Calculated properties

| compound | symmetry | method | atomic volume [Å³ per atom] | measured |
|---|---|---|---|---|
| Ti2O3F2 | Cmmm, No. 65 | r²SCAN+rVV10 | 12.6 | - |
| Nb2N | P-3m1 | r²SCAN+rVV10 | 13.6 | - |
| Li4AuCl5 | C2/m, No. 12 | r²SCANh | 18.2 | - |
| SiAs (silicon arsenide) | P2/m, No. 10 | r2SCAN | 28.2 | - |
| Li9CuO2(O2)4 | C2/m, No. 12 | PBE | 8.6 | - |
| CsLi2BS3 | Pnma, No. 62 | r2SCAN | 23.1 | volume = 23.10 Å³/atom (diffraction) |
| HfTiNb2Ge | I-4m2, No. 119 | r2SCAN | 17.9 | - |
| CuCo3S4 | I-42m, No. 121 | r²SCANh | 18.1 | - |